kotulskite (palladium monotelluride) (space group No. 194) / r2SCAN / intrinsic resistivity at 300 K 29.3 micro-ohm cm; vs experimental value: resistivity = 61.7 μΩ cm (NiAs-type hexagonal, single crystal, 300 K, four-probe resistivity)
Pd2BiTe (space group P-6m2) / r2SCAN+rVV10 / bulk modulus B0 109 GPa
tetragonal Zr₃SiO₈ (space group No. 121) / harmonic phonons in HSE06 (as a correction to r2SCAN's) / average phonon frequency (HSE06) 426.1 cm^-1 / ZPE (HSE06) 79.2 meV atom⁻¹ / HSE06-calculated lowest vibrational frequency among modes that double the unit cell (negative for an unstable mode) 18 cm^-1 / HSE06 phonon cutoff frequency ω_max 932 cm^-1
orthorhombic Ti₇Ge₃O₂₀ (space group No. 65) / r2SCAN, of the electrons alone, at long wavelengths / birefringence magnitude 0.207 / real part of the refractive index 2.464
rhombohedral ScInTe₃ (space group No. 160), temperature: 300 / HSE06+D3 / lattice thermal conductivity along the c axis at 300 K (BTE, HSE06) 2.18 W/m·K
tetragonal Li₂MgCdP₂ (space group No. 122) / r2SCAN, from the elastic constants / longitudinal elastic wave velocity of the polycrystalline aggregate 6.01 km/s / polycrystalline transverse sound velocity 3.67 km/s / Debye temperature θD calculated from elastic constants 458 K
monoclinic Sr₂SiS₄ (101̄) (space group No. 11) / r2SCAN+rVV10 / E_vac − E_VBM 4.71 eV
rhombohedral K₄ZnF₆ (space group No. 167) / r2SCAN / average volume per atom 16.4 A^3/atom
cubic vanadium carbide / anisotropic Eliashberg theory in r2SCAN / Tc within anisotropic Migdal-Eliashberg theory at the r2SCAN level 19.7 K; vs experimental value: superconducting temperature = 3.2 K (NaCl type, after C+ ion implantation)
rhombohedral Mo₃Te₃Br (space group No. 148) / r2SCAN+rVV10 / average volume per atom 25.9 A^3/atom
BiTaO4 (space group Pbcn) / the Bethe-Salpeter equation (on r2SCAN's bands) / BSE-calculated electron–hole binding energy of the lowest-lying spin-singlet exciton 0.367 eV / energy of the lowest singlet exciton relative to the lowest triplet 36.5 meV / energy difference ΔE between the first non-dark singlet state and the lowest singlet state 180 meV / energy offset ΔE of the lowest optically bright exciton from the lowest singlet state 180 meV
rhombohedral lithium niobate (space group No. 161) / an optimally tuned hybrid with spin-orbit coupling / calculated electronic band gap 5.45 eV; vs experimental value: optical gap = 3.78 eV
triclinic CdIn₃AsTe₄ (space group No. 1) / HSEsol / net magnetic moment μ 0.00 μ_B/atom
hexagonal Ti₅ZnGa₃ (space group No. 193) / r2SCAN, from the Fermi surface / average plasma frequency ωp 1.98 eV
tetragonal TaNb₂Mo₂ (space group No. 139) / r2SCAN / net magnetic moment μ 0.00 μ_B/atom
tetragonal YZr₄N₄ (space group No. 87) / linear response in r2SCAN / λ 0.56
rhombohedral MnCo₅Ga₄ (space group No. 166) / r2SCAN / shear modulus G 75 GPa / modulus of elasticity in tension 198 GPa
Au2InGaO4 (space group P-3m1) / phonons at Γ and the response to a field (r2SCAN) / low-frequency dielectric constant used as input to AMSET 10.9 / effective POP energy 59 meV
orthorhombic HfTi₂N₂ (space group No. 71) / r2SCAN+rVV10 / photon-energy span of the hyperbolic band 0.00 eV / CIE 1976 a,b chroma 2 / L* 76 / CIE a* 1 / b* value -2 / smallest principal value of ħω_p 2.91 eV
monoclinic Pb₂TiO(AsO₄)₂ (space group No. 15) / r2SCAN / ΔHf -1.83 eV per atom
hexagonal MgNb₂N₃ (213̄0) (space group No. 193) / r2SCAN / WF 3.28 eV
rhombohedral Sc₈TiN₆ (space group No. 148) / r2SCAN / intrinsic resistivity at 300 K 28.1 micro-ohm cm
tetragonal Hf₄NbC₄ (space group No. 87) / Eliashberg theory (on r2SCAN's linear response, with PBEsol's spin-orbit correction) / clean-limit coherence length (r2SCAN, with any SOC correction) 107 nm / logarithmic average phonon frequency ω_log in r2SCAN, including any spin-orbit correction 27.3 meV
orthorhombic Co₆Al₅Si (space group No. 65) / r2SCAN+DMFT at 600 K with a fixed double counting, paramagnetic, with an assumed rate for phonons (remark: with mostly assumed scattering) / DMFT resistivity at 600 K 44 micro-ohm cm / S (DMFT, 600 K) -1.7 μV K⁻¹
MgGeP2 (space group I-42d), temperature: 600, bands: hse06, doping: 19 / Boltzmann transport at a constant relaxation time (r2SCAN's bands fitted to HSE06's, with spin-orbit coupling) / CRTA Seebeck coefficient α at 600 K for 10¹⁹ cm⁻³ electron doping -372 μV K⁻¹ / m*_cond (10¹⁹ electrons/cm³, 600 K) 0.42 m0 / Fermi surface complexity factor at an electron concentration of 10¹⁹ cm⁻³ and 600 K 3.1 / peak thermoelectric power factor (PF) for electrons at 600 K with a constant relaxation time of 10 fs 32.4 μW/(cm K²) / n-type PF_max (best axis, 600 K, τ = 10 fs) 38.0 μW/(cm K²) / n-type power factor anisotropy at 600 K (best-axis peak over worst-axis value at the same doping) 1.4
rhombohedral Sb₃Te₂ (space group No. 166) / r2SCAN+rVV10, quasi-harmonic to first order / r²SCAN mean coefficient of linear thermal expansion (CLTE) between 300 and 1000 K 17.0 ×10⁻⁶ K⁻¹ / (∂P/∂T)_V at 300 K (r2SCAN) 2.00 MPa/K / average Grüneisen parameter at 300 K (r2SCAN) 1.52 / average linear thermal expansion coefficient at 300 K (dispersion-corrected r2SCAN) 16.66 ×10⁻⁶ K⁻¹
perovskite neodymium scandate (120) / r2SCAN / specific surface energy 1.61 J m-2
orthorhombic Y₂ZrO₅ (space group No. 62) / r2SCAN / r2SCAN-calculated ε_inf 4.67
Cs2CdSnTe4 (space group I-4) / r2SCAN / net magnetic moment μ 0.00 μ_B/atom
KGdO2 (space group R-3m) / r2SCAN / shear modulus G 50 GPa / modulus of elasticity in tension 126 GPa
orthorhombic Pr₂GeAs (space group No. 63) / r2SCAN / average volume per atom 27.4 A^3/atom
cubic Ga₄Bi₃As (space group No. 215) / HSE06 / calculated electronic band gap 0.00 eV